{"formula": "ordered Cd0.5Zn0.5Se", "sg": "P3m1, No. 156", "observed": "Cd0.5Zn0.5Se (alloy, F-43m): band gap 2.1 eV (experimental value quoted from Adachi's 2009 compilation)", "xc": "HSE06 hybrid DFT", "theoretical smallest valence-to-conduction band gap at the same k-point [eV]": 1.821}